At the HSEsol level, elemental silicon (Si) [Ia-3, no. 206] (-1% biaxial strain in the (111) plane) shows a theoretical band gap of 0.00 eV. Experimentally, unstrained Si (Ia-3) has a band gap of 0.03 eV (far-infrared transmission).